First-principles data

Calculations on L10 CoPt (P4/mmm) (+1% uniaxial strain along [001], other dimensions held) with PBEsol+SOC yield a net spin moment of 1.07 μ_B/atom. As measured, unstrained CoPt (P4/mmm) has a net moment of 1.2 μB/atom.

With BEEF-vdW, we obtain for Ir<sub>3</sub>Co<sub>5</sub> (Pmm2) a net spin moment of 0.93 μ_B/atom.